Sc2CoAg (P4/mmm) was studied in r2SCAN + SOC, where its local orbital moment on Sc for spin quantisation along the c axis equals -0.006 μB and its orbital moment μL of Sc for spins parallel to the a axis equals -0.006 μB. ZrCrP (P4/nmm) was studied in r2SCAN + SOC, where its local orbital moment on Cr for spin quantisation along the c axis equals -0.006 μB and its orbital moment μL of Cr for spins parallel to the a axis equals -0.005 μB. ZnCu2Sr2O2S2 (No. 139) was studied in GW (G0W0@r2SCAN), where its calculated band gap equals 2.55 eV. In experiments on it, the band gap is 2.5 eV. Mobile holes (h⁺) in FePS (No. 14) was studied in HSE06 + SOC, where its Seebeck coefficient α for a doping density of 1e+18/cm³ at room temperature equals 509 μV/K, its Seebeck coefficient α for a doping density of 1e+19/cm³ at room temperature equals 313 μV/K, its Seebeck coefficient α for a doping density of 1e+20/cm³ at room temperature equals 136 μV/K and its Seebeck coefficient α for a doping density of 1e+21/cm³ at room temperature equals 66 μV/K. GaAu2Ca2 (No. 71) was studied in r2SCAN, where its Vzz(Au) equals 26.4 ×10²¹ V/m² and its Au-site field-gradient asymmetry parameter equals 0.28. RuSr3O6 (No. 14) was studied in r2SCAN, where its tensile modulus equals 118 GPa. Pt2YO6 (No. 162) was studied in HSE06, where its calculated band gap equals 0.25 eV. Iridium-193 Mössbauer spectra of IrO5P (No. 15) was studied in r2SCAN, where its Ir Mössbauer ΔEQ equals 2.76 mm/s, its Vzz(Ir) equals 16.7 ×10²¹ V/m² and its Ir-site field-gradient asymmetry parameter equals 0.66. Within r2SCAN + SOC, mobile holes (h⁺) in C14 Al2Hf (No. 194) (remark: The undoped crystal's own electrons and holes change the coefficient by 10 μV/K or more up to 10²¹ per cm³ at 300 K, up to 10²¹ at 600 K and up to 10²¹ at 900 K, and the second set's often at heavier doping and lower temperature too. Those values, of which some even have their sign reversed, hang on the overlap, and on giving electrons and holes the same relaxation time. HSE06 gives these bands no gap) is found to have a Seebeck coefficient α for a doping density of 1e+19/cm³ at 600 K of -5 μV/K. Gold-197 Mössbauer spectra of AuPd3Sr4 (No. 25) was studied in r2SCAN, where its Au Mössbauer ΔEQ equals 2.28 mm/s, its Vzz(Au) equals 21.2 ×10²¹ V/m² and its Au-site field-gradient asymmetry parameter equals 0.26. Within r2SCAN, Ag6GeO4(SO4) (I41/amd) (at 300 K) is found to have a % of heat-carrying phonon scattering from 4ph processes of 12 and a tunnelling contribution as a percentage of thermal conductivity of 31. Within r2SCAN+rVV10 shifted to the HSE06 gap, Tl5AuCl4 (I4/m) is found to have an α_direct at λ = 589 nm of 8.3 per μm. S on N's site in Sr2TaN3 (C2/c) (site 8f at 0.17 0.34 0.37, in the growth that favours it most) was studied in r2SCAN with HSE06 band edges, where its formation energy at the VBM for charge state +1 equals -0.42 eV. Iridium-193 Mössbauer spectra of IrMgNa2O4 (No. 10) was studied in r2SCAN, where its Ir Mössbauer ΔEQ equals 2.43 mm/s, its Vzz(Ir) equals 14.3 ×10²¹ V/m² and its Ir-site field-gradient asymmetry parameter equals 0.81. Mn3Ru3ZnP4 (P-6m2) was studied in r2SCAN + SOC, where its local orbital moment on Mn for spin quantisation along the c axis equals 0.020 μB and its orbital moment μL of Mn for spins parallel to the a axis equals 0.015 μB. Gold-197 Mössbauer spectra of Ga6Au3Ca2 (No. 189) was studied in r2SCAN, where its Au Mössbauer ΔEQ equals -1.53 mm/s, its Vzz(Au) equals -13.7 ×10²¹ V/m² and its Au-site field-gradient asymmetry parameter equals 0.56.